Simulation summary

DFT-HSE06 run on Au₂AgSn₂ (P-3m1, no. 164) finished: E_form = -0.07 eV per atom
DFT-PBEsol run on In₃Al₂AsN₂P₂ (Cm, no. 8) finished: cell volume per atom = 19.1 A^3/atom
DFT-r2SCAN run on Sr₂MgSe₃ (P-3m1, no. 164) finished: mass density = 4.446 g/cm³, average nearest-neighbor distance = 2.969 Å, lattice parameter a = 4.249 Å, lattice parameter c = 10.43 Å, avg. NN distance at the Se site (6 neighbors) = 3.011 Å
SevenNet-0 (machine-learned potential) run on MgGa₂ (R-3m, no. 166) finished: cell volume per atom = 21.9 A^3/atom [lab value: MgGa2 (P63/mmc): volume 19.01 Å³/atom (diffraction)]
PET-OMat-S (machine-learned potential) run on Mg2SeS (P-4m2), 3 + 3 superlattice finished: cell volume per atom = 25.0 A^3/atom
r2SCAN+rVV10 run on CoInSi (P2₁/m, no. 11), (010)-plane biaxial strain: +3%, cell clamped out of plane finished: density of electronic states g(E) within roughly 0.2 eV on either side of the Fermi level = 0.537 states/eV per atom, E_strain = 24.90 meV atom⁻¹, half-trace of the in-plane stress tensor (compression negative) = 8.019 GPa
DFT-HSE06 run on Rb₂LiTlI₄ (P2/m, no. 10) (remark: without LO-TO splitting) finished: highest Γ-point phonon frequency = 146 cm-1
DFT-r2SCAN run on Mg4CdSSe4 (Imm2) finished: harmonic mean of the directional hole effective masses = 0.551 m0, G_VRH = 17.89 GPa, Hill Young's modulus E_H = 48.18 GPa, Poisson's ratio ν_H in the Hill approximation = 0.347, polycrystalline longitudinal sound velocity = 4.625 km/s
evGW0@PBEsol run on AgNCO (Cmcm) finished: theoretical E_g = 3.76 eV [lab value: optical gap 4.0 eV (optical)]
PET-OMat-S+D3(BJ) (machine-learned potential) run on Mo₃SSe₄Te (Cm, no. 8), ε_biax = -1.2% in the (100) plane (remark: without LO-TO splitting) finished: highest Γ-point phonon frequency = 402 cm-1
DFT (LDA) run on In₄Ga₂As₃Sb₃ (P3m1, no. 156), +1% [1-100] uniaxial strain finished: cell volume per atom = 28.9 A^3/atom
DFT (LDA) run on GaAl₆Sb₇ (I-4m2, no. 119) finished: cell volume per atom = 28.7 A^3/atom